DFT results

When Al (Fm-3m) is measured, the plasma energy is 15.2 eV (from fit of measured dielectric function to free-electron model, optical), the plasma energy is 14.8 eV and the product of resistivity and mean free path is 7.6 10⁻¹⁶ Ω m² (single crystal, by Fuchs' model, residual resistivity against thickness). When Al (fcc, Fm-3m) is measured, the plasma energy is 14.75 eV (optical).
Q: What does AM05 give for tetragonal Al (space group I4/mmm)?
A: The electronic density of states near the Fermi level (within about 0.4 eV) is 0.389 states/eV per atom, the ω_max(Γ) of the simulation cell is 342.7 cm⁻¹, the Drude ħω_p (rms average over x, y and z) is 12.34 eV, the Drude ħω_p (ab-plane component) is 12.29 eV, the intraband plasma energy for polarisation parallel to the c axis is 12.44 eV and the orientationally averaged ρλ figure of merit is 5.111 10⁻¹⁶ Ω m².